[r2SCAN] Cu2Mg2Sr (I4/mmm, No. 139) (remark: without LO-TO splitting): highest zone-center phonon = 262 cm-1
[r2SCAN] Al2AsSb (R3m, No. 160), +1% uniaxial deformation along [0001]: calculated smallest direct gap = 0.867 eV
[r2SCAN+D3(BJ)] Ca2Cl2HgO2 (C2/m, No. 12) (remark: doubtful: it includes the strain energy of another functional's geometry): formation energy = -2.4 eV/atom
[r2SCAN] zircon-type ZrSiO4, (110) in-plane biaxial strain of +4.5%, no out-of-plane cell relaxation (remark: without LO-TO splitting): highest zone-center phonon = 889 cm-1 [observed: unstrained ZrSiO4 (zircon, tetragonal, I41/amd): highest zone-centre phonon = 1008 cm⁻¹ (Raman spectroscopy)]